Calculated properties

| Compound | Space group | Case | Method | Remark | Result | observed |
|---|---|---|---|---|---|---|
| Al1 In2 O6 Sc1 | R3, rhombohedral | R3 ordering, 100% unlike pairs | SevenNet-l3i5+D3(BJ) (machine-learned potential) | - | relative energy taking the R3 atomic ordering with 42% unlike-species pairs as zero -1.854 meV atom⁻¹ | - |
| N7 Nb1 Zr6 | R-3m, rhombohedral | under biaxial strain of -1.5% in the (0001) plane | GGA-PBEsol | - | ε⊥ (normal to the (0001) plane) 1.367 % | - |
| N6 Nb1 Ta5 | Cm, monoclinic | - | PET-MAD-S 1.6 (machine-learned potential) | - | mean atomic volume 11 A^3/atom | - |
| Rb2TaNbO6 | Fm-3m | - | rSCAN | - | mean atomic volume 13 A^3/atom | - |
| Al1 Si1 Y1 | Cmcm, orthorhombic | - | GGA-PBEsol | - | ΔHf -0.7 eV per atom | - |
| N1 Ti1 | - | - | GGA-PBEsol | doubtful | elastic stiffness c11 640.1 GPa; Poisson's ratio (Voigt–Reuss–Hill average) 0.229; longitudinal wave velocity of the polycrystalline aggregate 10.13 km s⁻¹ | C11 625 GPa (cubic), Poisson's ratio 0.25, longitudinal speed of sound 9.4 km/s (Brillouin scattering) |
| EuGe2-type CaSi2 | P-3m1, trigonal | - | r²SCAN | doubtful: differences from other cells or methods may come from unequal k-meshes, smearings or other settings; without LO-TO splitting | top zone-centre optical mode 439 1/cm | CaSi2 (layered Zintl phase, R-3m): highest zone-centre phonon 415 cm⁻¹ (powder, Raman spectroscopy) |
| Ni1 Ti1 | Pm-3m, cubic | at the lattice parameters of TiPt | r²SCAN | - | net magnetization 0.5 μB/atom | - |
| Hf1 O8 Si1 Sn2 | P3m1, trigonal | - | GGA-PBEsol | - | mean atomic volume 26 A^3/atom | - |
| cubic In2O3 | - | - | r²SCAN | - | a-axis lattice constant 10.18 Å; mass density 6.993 g cm⁻³; mean distance to the closest neighbouring atom 2.144 Å; shortest distance between indium and a neighbouring atom 2.139 Å | a = 10.117 Å (C-rare earth, 298 K), density 7.117 g/cm³ (cubic) |
| Ag1 Cu2 In2 Ni1 | P-6m2, hexagonal | - | GGA-PBE | - | a-axis lattice constant 4.542 Å; cell parameter along the c axis 5.504 Å; mass density 8.838 g cm⁻³; mean distance to the closest neighbouring atom 2.616 Å | - |
| C1 Ge2 O2 | I-4m2, tetragonal | - | PBE+D3(BJ) | - | mean atomic volume 12 A^3/atom | - |